[r²SCAN] HfPd (space group No. 129), under biaxial strain of -1.5% in the (110) plane: volume = 17.8 Å³/atom
[r2SCAN+SOC] TaPtGe (space group No. 11): volume = 16.2 Å³/atom
[HSE06+D3(BJ)] ReF6 (space group No. 148), external pressure of 2 GPa: volume = 13.2 Å³/atom
[HSE06] NaLaIn2I6 (space group No. 146), [0001] axis strained uniaxially by -4.5%: volume = 45.5 Å³/atom
[rev-vdW-DF2] Cd3SeTe2 (space group No. 164) (remark: doubtful: two programs disagree under rev-vdW-DF2): volume = 26.4 Å³/atom
[MS1] Mg2MoInO6 (space group No. 146): volume = 11.2 Å³/atom
[SevenNet-l3i5 (machine-learned potential)] Ta (space group No. 227): volume = 18.9 Å³/atom; vs experiment: Ta (P-421m): volume 18.41 Å³/atom (diffraction)
[PBEsol] SnC (space group No. 115): volume = 16.9 Å³/atom
[HSE06] IrCu5 (space group No. 155), under biaxial strain of -2.25% in the (10-10) plane: volume = 12.2 Å³/atom
[HSE06+D3] Xe (space group No. 225): volume = 72.3 Å³/atom
[r²SCAN] Co8BC3 (space group No. 12), FM (remark: doubtful): volume = 9.1 Å³/atom
[rev-vdW-DF2] ReW2MoSe8 (space group Imm2): volume = 20.5 Å³/atom